DFT results

PBE run on hexagonal Sc₂BiAlO₆ (space group P6̄m2) finished: theoretical band gap Eg = 1.97 eV
PET-OMat-S (machine-learned potential) run on L12 Fe₃Ga (space group Pm3̄m), -1.6% uniaxial strain along [001] finished: atomic volume = 12.2 Å^3/atom; vs experiment: unstrained Fe3Ga (Pm-3m): volume 12.67 Å³/atom (diffraction)
TPSS run on orthorhombic KScHf₂O₆ (space group Amm2), on the lattice of KScTi2O6 (remark: doubtful) finished: CBM effective mass = 2.01 mₑ
PBEsol run on trigonal BaGa₂H₂ (space group P3̄m1), +1.5% uniaxial strain along [0001] finished: atomic volume = 17.0 Å^3/atom; vs experiment: unstrained BaGa2H2 (P-3m1): volume 17.40 Å³/atom (diffraction)
PBE run on wurtzite indium phosphide (space group P6₃mc), +1.6% uniaxial strain along [1-100] (remark: without LO-TO splitting) finished: top zone-centre optical mode = 314 cm^-1; vs experiment: unstrained InP (zinc blende (B3), F-43m): highest zone-centre phonon 306.9 cm⁻¹ (confocal micro-Raman)
PBE run on YSc2GaN4 (space group P4/mmm), on the lattice of YSc2InN4 finished: elastic tensor component C33 = 193.5 GPa, elastic tensor component C44 = 120.2 GPa, νH = 0.197, longitudinal sound speed in the polycrystalline material = 7.337 km/s, aggregate shear-wave velocity VS = 4.508 km/s, Debye characteristic temperature from elastic data = 633.7 K
AM05 run on monoclinic Ni₃Ag₃Bi₂ (space group Pm) finished: N(E) within ~0.2 eV of EF = 0.559 states/eV per atom
LDA run on monoclinic BiNbBr₈ (space group C2/m) (remark: doubtful: it includes the strain energy of another functional's geometry) finished: E_form = -1.04 eV per atom
PBEsol run on rock-salt cadmium sulfide (space group Fm3̄m) finished: G_VRH = 38.21 GPa, isotropic Young's modulus in the Voigt–Reuss–Hill (VRH) scheme = 99.74 GPa, elastic tensor component C11 = 145.2 GPa, elastic tensor component C12 = 55.35 GPa, elastic tensor component C44 = 34.28 GPa, νH = 0.305; vs experiment: CdS (P63mc): Young's modulus 45 GPa; CdS (hexagonal, P63mc): shear modulus 15 GPa (293 K, polycrystal average from single-crystal data), Poisson's ratio 0.38 (polycrystal, 293 K)
PBEsol run on simple cubic Ge (space group Pm-3m) finished: mass per unit volume = 6.362 g/cm3, mean nearest-neighbour distance = 2.666 angstrom, unit-cell parameter a = 2.666 angstrom, avg. NN distance at the Ge site (6 neighbors) = 2.666 angstrom; vs experiment: Ge (diamond, Fd-3m): density 5.327 g/cm³ (298 K)
rVV10 run on Ti3Ag (space group Pm-3n) (remark: doubtful: the average over energy may be far from the value at the Fermi level itself, and can even change the other way) finished: N(E) within ~0.2 eV of EF = 1.333 states/eV per atom
PBE run on monoclinic BaMgTe₄ (space group P2₁/c) finished: theoretical band gap Eg = 1.02 eV
PBE run on gallium(II) sulfide (GaS), two-dimensional (2D) nanosheet, +0.5% uniaxial strain in its plane, at right angles to a shortest lattice vector finished: lowest optical-branch frequency at the BZ center (negative for an imaginary mode) = 67.65 cm^-1
LDA run on hexagonal CaMnS₃ (space group P6₃mc) finished: net magnetic moment μ = 0.58 Bohr magnetons per atom
PBE run on rhombohedral La₅ScO₉ (space group R3) finished: E_form = -3.39 eV per atom
SevenNet-0 (machine-learned potential) run on trigonal InNO₄ (space group P3₂21), -2% uniaxial strain along [11-20] finished: atomic volume = 11.0 Å^3/atom
PET-OMAD-S+D3(BJ) (machine-learned potential) run on rhombohedral YVN₂Br₂ (space group R3m) finished: lowest optical-branch frequency at the BZ center (negative for an imaginary mode) = 79.15 cm^-1
PBEsol run on cubic silver (Ag) (space group Im3̄m) finished: N(E) within ~0.2 eV of EF = 0.279 states/eV per atom, ⟨vF⟩ = 13.74 10⁵ m/s, elastic tensor component C11 = 109.5 GPa, elastic tensor component C12 = 120.2 GPa, elastic tensor component C44 = 69.43 GPa
Stillinger-Weber (force field) run on rhombohedral ordered ZnSe₀.₈₇₅Te₀.₁₂₅ (space group R3m) finished: K0 = 71 GPa
PBEsol run on tetragonal Pb₂HfSnO₆ (space group P4/mmm) finished: mass per unit volume = 9.754 g/cm3, mean nearest-neighbour distance = 2.205 angstrom, unit-cell parameter a = 4.110 angstrom, unit-cell edge length c = 8.141 angstrom, avg. NN distance at the Pb site (12 neighbors) = 2.897 angstrom
LDA run on LiRhGa2 (space group Fm-3m) finished: N(E) within ~0.2 eV of EF = 0.423 states/eV per atom, ⟨vF⟩ = 7.615 10⁵ m/s
RPBE run on rhombohedral HgGaTe₂ (space group R3̄m) (remark: doubtful: it includes the strain energy of another functional's geometry) finished: E_form = -0.17 eV per atom
PBE run on CrSb (space group Pnma), at 10 GPa finished: net magnetic moment μ = 1.26 Bohr magnetons per atom
rSCAN run on NaLiS2 (space group P63/mmc) finished: direction-averaged hole mass mh (harmonic mean) = 0.965 mₑ